First-principles data

[HSE12s] Sc2Zr2SiGe3As4 (Fmm2): average volume per atom = 19 Å³ per atom
[PET-MAD-S 1.6 (machine-learned potential)] PbSi3CGe3 (Pmm2), (100) biaxial strain, ε = +1.2%: average volume per atom = 21 Å³ per atom
[PET-MAD-S 1.6 (machine-learned potential)] RbHgBiF6 (rubidium mercury bismuth fluoride) (P312): average volume per atom = 21 Å³ per atom
[MACE-MPA-0 (machine-learned potential)] eta-AuSn4 (Ccce), (001) biaxial strain, ε = +0.8%: average volume per atom = 26 Å³ per atom [experiment: unstrained AuSn4 (Aea2): volume = 24.84 Å³/atom (diffraction)]
[r2SCAN+rVV10] Nb-Cu compound Nb5Cu (Cmmm): average volume per atom = 17 Å³ per atom
[r2SCAN-L] Co3GeAl2 (P4/mmm): average volume per atom = 12 Å³ per atom
[r2SCAN+D3(BJ)] ordered GaAs0.25P0.75 (P-43m): average volume per atom = 21 Å³ per atom
[DFT-HSE06] Ta2VCu (P42/mmc) (remark: doubtful): average volume per atom = 16 Å³ per atom
[DFT-HSE06] In4Al2AsPSb4 (C2), at 1 GPa: average volume per atom = 30 Å³ per atom
[optB86b-vdW] Hf-Rh-Ni compound Hf2RhNi (P4/mmm): average volume per atom = 16 Å³ per atom
[DFT-HSE06] Pb6MgSe7 (lead magnesium selenide) (I4/mmm): average volume per atom = 28 Å³ per atom
[DFT-PBEsol] Ag2ZnSnS4 (I-4): average volume per atom = 22 Å³ per atom
[PET-MAD-S 1.6+D3(BJ) (machine-learned potential)] alpha-lithium oxide: average volume per atom = 8 Å³ per atom [experiment: volume = 8.23 Å³/atom (diffraction)]
[DFT-r2SCAN] YZnIn2 (P4/mmm): average volume per atom = 22 Å³ per atom
[PET-OMat-S (machine-learned potential)] Zn-Tl compound ZnTl2 (I4/mcm): average volume per atom = 26 Å³ per atom
[r2SCAN+SOC] Sr-Rh-Ga compound Sr2RhGa (R3m): average volume per atom = 33 Å³ per atom